| formula | space group | case | method | volume [Å³/atom] | expt. |
|---|---|---|---|---|---|
| cubic copper(I) selenide (Cu2Se) | Pn-3m | - | Hartree-Fock | 27.8 | Cu2Se (F-43m): volume = 16.60 Å³/atom (diffraction) |
| rhombohedral Y4Ag2ZnGa | R-3m | - | HSEsol | 23.0 | - |
| orthorhombic Hg4SSe2Te | Pmm2 | at 2 GPa | DFT-LDA | 27.7 | - |
| cubic ordered NiSi0.5Ge0.5 | Fm-3m | at 4 GPa | rev-vdW-DF2 | 12.1 | - |
| hexagonal IrAl3 | P63/mmc | - | r²SCAN | 15.3 | - |
| tetragonal Np2Te5 | P42/nmc | - | GGA-PBEsol | 27.6 | - |
| tetragonal Y2Co4Si3P | P4mm | no spin | GGA-PBEsol | 13.9 | - |
| tetragonal Ir5Sn2 | P4/mmm | - | MACE-MPA-0 (machine-learned potential) | 17.4 | - |
| Cd2HgSe2Te | P3m1 | - | r²SCAN | 31.1 | - |
| tetragonal strontium stannate | - | -1.5% biaxial strain in the (001) plane | GGA-PBEsol | 13.0 | unstrained SrSnO3 (Pnma): volume = 13.07 Å³/atom (diffraction) |
| tetragonal CdPb4S3Se2 | I4/mmm | - | LAK | 28.7 | - |
| monoclinic Co4Ni3Cu | P2/m | - | SevenNet-l3i5 (machine-learned potential) | 11.0 | - |